Na6Ca3Ge3SeBr17 in P1 | r2SCAN+D3(BJ)-ATM | calculated largest spacing between adjacent energy levels near the Fermi level: 2.839 eV | calculated HOMO-LUMO energy gap ΔE_HL: 0.577 eV
Cs3ClBr2 in P-3m1, v(Cs)⁰ defect (next to 3 Br and 3 Cl), 24-atom simulation cell | HSE06 (remark: doubtful: the k-mesh, or the interpolation on it, may be too coarse) | calculated largest spacing between adjacent energy levels near the Fermi level: 5.502 eV
AgBO2 in C2/m, Ag(i)⁰ defect, 32-atom simulation cell | HSE06 | calculated largest spacing between adjacent energy levels near the Fermi level: 2.197 eV | calculated HOMO-LUMO energy gap ΔE_HL: 0.000 eV
CrHg5O6 in C2/c, Ga(Hg) defect (site 1 of 3), 1 in every 10 substituted | TASK | calculated largest spacing between adjacent energy levels near the Fermi level: 1.777 eV | calculated HOMO-LUMO energy gap ΔE_HL: 0.000 eV
LiAg2NbSe4 in P-42m, Se(Nb)⁰ defect, 32-atom simulation cell | HSE06 | calculated largest spacing between adjacent energy levels near the Fermi level: 2.045 eV | calculated HOMO-LUMO energy gap ΔE_HL: 0.000 eV
BiTeO4 in P1 | DSH | calculated largest spacing between adjacent energy levels near the Fermi level: 4.499 eV | calculated HOMO-LUMO energy gap ΔE_HL: 4.499 eV
CaPb4S5 in I4/m, neutral S vacancy (next to 1 Ca and 5 Pb), 30-atom cell | r2SCAN0 | calculated largest spacing between adjacent energy levels near the Fermi level: 1.523 eV | calculated HOMO-LUMO energy gap ΔE_HL: 1.523 eV
CdZn6S7 in C2 | HSE06 | calculated largest spacing between adjacent energy levels near the Fermi level: 3.053 eV | calculated HOMO-LUMO energy gap ΔE_HL: 3.053 eV
CaSnO3 in R-3, Sc(Sn) defect, 12.5% Sc doping | HISS | calculated largest spacing between adjacent energy levels near the Fermi level: 4.857 eV | calculated HOMO-LUMO energy gap ΔE_HL: 0.701 eV | net spin magnetic moment per cell: 1 μB | maximum spin magnetic moment on a single atom: 0.307 μB [experimental value: undoped CaSnO3 (R-3): band gap = 4.4 eV (powder, optical absorption)]
cubic CaSiO3 perovskite in Pm-3m, Rh substituting for Ca, 1 in 8 | HSE06 (remark: doubtful) | calculated largest spacing between adjacent energy levels near the Fermi level: 2.827 eV
Ga5P3As2 in Cm, Ge(As) defect (site 2 of 2), 1 in every 6 substituted | HSE06 | calculated largest spacing between adjacent energy levels near the Fermi level: 1.729 eV | calculated HOMO-LUMO energy gap ΔE_HL: 0.000 eV [experimental value: undoped GaAs0.4P0.6 (alloy, F-43m): band gap = 2.1 eV (300 K)]
Cs2AgF5 in P4/mmm | PBEsol | calculated largest spacing between adjacent energy levels near the Fermi level: 3.878 eV | calculated HOMO-LUMO energy gap ΔE_HL: 0.000 eV
Mg2Zn4S5Te in P3, v(Zn)⁰ defect (next to 3 S and 1 Te), 36-atom simulation cell | r2SCAN+D3(BJ)-ATM | calculated largest spacing between adjacent energy levels near the Fermi level: 2.375 eV | calculated HOMO-LUMO energy gap ΔE_HL: 0.150 eV
ScInGaN3 in P3m1, Zr(Sc) defect (site 2 of 2), 1 in every 6 substituted | r2SCAN | calculated largest spacing between adjacent energy levels near the Fermi level: 1.004 eV | calculated HOMO-LUMO energy gap ΔE_HL: 0.000 eV
VSe in Cmcm, Co substituting for V, 1 in 16 | r2SCAN | calculated largest spacing between adjacent energy levels near the Fermi level: 0.575 eV | calculated HOMO-LUMO energy gap ΔE_HL: 0.258 eV
GaS in R-3m, Ta substituting for Ga, 1 in 14 | HSE06+D3(BJ) | calculated largest spacing between adjacent energy levels near the Fermi level: 1.320 eV | calculated HOMO-LUMO energy gap ΔE_HL: 1.320 eV | net spin magnetic moment per cell: 2 μB | maximum spin magnetic moment on a single atom: 1.005 μB [experimental value: GaS (3-layer polytype, R-3m): band gap = 2.55 eV (film, room-temperature photoluminescence)]
In2Ga3AlAs6 in Pmm2, In(Al)⁰ defect, 48-atom simulation cell | DD-r2SCANH | calculated largest spacing between adjacent energy levels near the Fermi level: 1.086 eV | calculated HOMO-LUMO energy gap ΔE_HL: 1.086 eV
8H-ZnS in P6_3mc, Nb(Zn) defect (site 2 of 4), 1 in every 24 substituted | BEEF-vdW (remark: doubtful: the moment doesn't fit the electron count, so bands are partly filled on this k-mesh) | calculated largest spacing between adjacent energy levels near the Fermi level: 1.520 eV | calculated HOMO-LUMO energy gap ΔE_HL: 0.000 eV [experimental value: undoped ZnS (8H, P63mc): band gap = 3.83 eV]
rocksalt radium oxide, Y at the Ra position, sublattice concentration 1/16 | MS-B86bl (remark: doubtful: the moment doesn't fit the electron count, so bands are partly filled on this k-mesh) | calculated largest spacing between adjacent energy levels near the Fermi level: 2.019 eV | calculated HOMO-LUMO energy gap ΔE_HL: 0.000 eV
SrTa2O6 in Pnma, Re(Ta) defect, 1 in every 8 substituted | DSH (remark: doubtful) | calculated largest spacing between adjacent energy levels near the Fermi level: 2.718 eV [experimental value: undoped SrTa2O6 (Pnma): band gap = 4.4 eV (powder, diffuse-reflection absorption spectroscopy)]
NbVO5 in Pnma | HSE06 | calculated largest spacing between adjacent energy levels near the Fermi level: 3.346 eV | calculated HOMO-LUMO energy gap ΔE_HL: 3.346 eV
wolframite-type MgMoO4, Si(Mg) defect, 1 in every 4 substituted | optPBE-vdW | calculated largest spacing between adjacent energy levels near the Fermi level: 2.629 eV | calculated HOMO-LUMO energy gap ΔE_HL: 0.000 eV [experimental value: undoped MgMoO4 (C2/m): band gap = 4.97 eV (single crystal, optical absorption edge)]
stannite Cu2HgGeS4, Ti(Hg) defect, 1 in every 5 substituted | HSE06 | calculated largest spacing between adjacent energy levels near the Fermi level: 0.885 eV | calculated HOMO-LUMO energy gap ΔE_HL: 0.739 eV [experimental value: undoped Cu2HgGeS4 (high-temperature orthorhombic, Pmn21): band gap = 1.6 eV]
Sr2ZnNSb in P2_1/m | r2SCAN | calculated largest spacing between adjacent energy levels near the Fermi level: 0.706 eV | calculated HOMO-LUMO energy gap ΔE_HL: 0.706 eV